TiAg (Pmma), +2.4% (010) biaxial strain; PBEsol (remark: without LO-TO splitting); top zone-centre optical mode: 210 cm-1
La₂InCu (Fm3̄m); PBEsol (remark: without LO-TO splitting); top zone-centre optical mode: 123 cm-1
Ca₂YS₃ (P3̄m1), ε_[0001] = +3%, uniaxial; PBEsol (remark: without LO-TO splitting); top zone-centre optical mode: 302 cm-1
WSi₂C₃ (Imm2), uniaxial strain ∥ [001]: +1.5%, transverse dimensions constant; PBEsol (remark: without LO-TO splitting); top zone-centre optical mode: 738 cm-1
AsNS₂F₆ (C2/m), P = 1.5 GPa; rVV10 (remark: without LO-TO splitting); top zone-centre optical mode: 1476 cm-1
D022 vanadium trialuminide (I4/mmm), -0.5% (110) biaxial strain; PBEsol (remark: without LO-TO splitting); top zone-centre optical mode: 401 cm-1
ordered Si₀.₅Ge₀.₁₂₅Sn₀.₃₇₅ (Cmm2), (001) biaxial strain, ε_∥ = +4.5%, ε_⊥ = 0; PBEsol (remark: without LO-TO splitting); top zone-centre optical mode: 368 cm-1
bismuth orthophosphate (BiPO₄) (Cmcm), P = 2 GPa; PBEsol (remark: without LO-TO splitting); top zone-centre optical mode: 1039 cm-1 [measured: BiPO4 (P21/c) at ambient pressure: highest zone-centre phonon 1076 cm⁻¹ (FTIR of powder)]
YLaO₃ (R32); r2SCAN (remark: without LO-TO splitting); top zone-centre optical mode: 548 cm-1
magnesium diiodide (MgI₂) (R3̄m); LDA (remark: without LO-TO splitting); top zone-centre optical mode: 276 cm-1
ordered Zr₂Sn₀.₅Ge₀.₅ (Imma); PET-OMat-S (machine-learned potential) (remark: without LO-TO splitting); top zone-centre optical mode: 248 cm-1
YAgGe₂S₄ (P2/m); LDA (remark: without LO-TO splitting); top zone-centre optical mode: 299 cm-1
La₃RuZn₂ (P4/mmm); r2SCAN (remark: without LO-TO splitting); top zone-centre optical mode: 129 cm-1
Nb2Ni3Co (R-3m), at 7.5 GPa; HSE06 (remark: without LO-TO splitting); top zone-centre optical mode: 421 cm-1
HfSSe (P3m1), -1.6% biaxial strain in the (0001) plane; r2SCAN+D3(BJ) (remark: without LO-TO splitting); top zone-centre optical mode: 333 cm-1
In₂AsN (P4/mmm), P = 2 GPa; HSE06 (remark: without LO-TO splitting); top zone-centre optical mode: 266 cm-1
Ta₃Ti₂CN₄ (P3m1); SevenNet-l3i5 (machine-learned potential) (remark: without LO-TO splitting); top zone-centre optical mode: 677 cm-1
Li₂ZnSnS₄ (I4̄2m); vdW-DF-C09 (remark: without LO-TO splitting); top zone-centre optical mode: 417 cm-1
Cd₃HgZn₂Te₆ (P3m1); r2SCAN (remark: without LO-TO splitting); top zone-centre optical mode: 187 cm-1
LaAg₂GeSi (I4mm), (001) biaxial strain, ε_∥ = +2.4%, ε_⊥ = 0; r2SCAN (remark: without LO-TO splitting); top zone-centre optical mode: 328 cm-1
TaRh2Al3 (P4/mmm); HSE06 (remark: without LO-TO splitting); top zone-centre optical mode: 413 cm-1
VTi₂SiC₄ (P3m1), ε_[112̄0] = -1.5%, uniaxial; PET-OMat-S (machine-learned potential) (remark: without LO-TO splitting); top zone-centre optical mode: 755 cm-1
ordered NbAs₀.₁₂₅P₀.₈₇₅ (Cmm2), P = 12 GPa; PBEsol (remark: without LO-TO splitting); top zone-centre optical mode: 448 cm-1
GaAl₂Bi₃ (Pmn2₁); PBEsol (remark: without LO-TO splitting); top zone-centre optical mode: 297 cm-1
chalcopyrite silver indium disulfide (I4̄2d), +4.5% [100]/[001] shear strain; PBEsol (remark: without LO-TO splitting); top zone-centre optical mode: 314 cm-1
TiVW₂ (F4̄3m); PBEsol (remark: without LO-TO splitting); top zone-centre optical mode: 280 cm-1
Mo₃Ni₂ (C2/m); HSE06 (remark: without LO-TO splitting); top zone-centre optical mode: 275 cm-1
Sc₂InAlN₄ (C2/m), ε_[100] = -2.4%, uniaxial; PBEsol (remark: without LO-TO splitting); top zone-centre optical mode: 656 cm-1
barium silicide (BaSi₂) (P6/mmm), -3% (112̄0) biaxial strain; HSE06 (remark: without LO-TO splitting); top zone-centre optical mode: 457 cm-1 [measured: BaSi2 (orthorhombic, Pnma): highest zone-centre phonon 486 cm⁻¹ (film, Raman microscopy)]
TlNbOBr4 (C2), at 1 GPa; rVV10 (remark: without LO-TO splitting); top zone-centre optical mode: 630 cm-1
chalcopyrite BeSiAs₂ (I4̄2d); r2SCAN (remark: without LO-TO splitting); top zone-centre optical mode: 554 cm-1
Zr₄NiPd (I422); HSE06 (remark: without LO-TO splitting); top zone-centre optical mode: 221 cm-1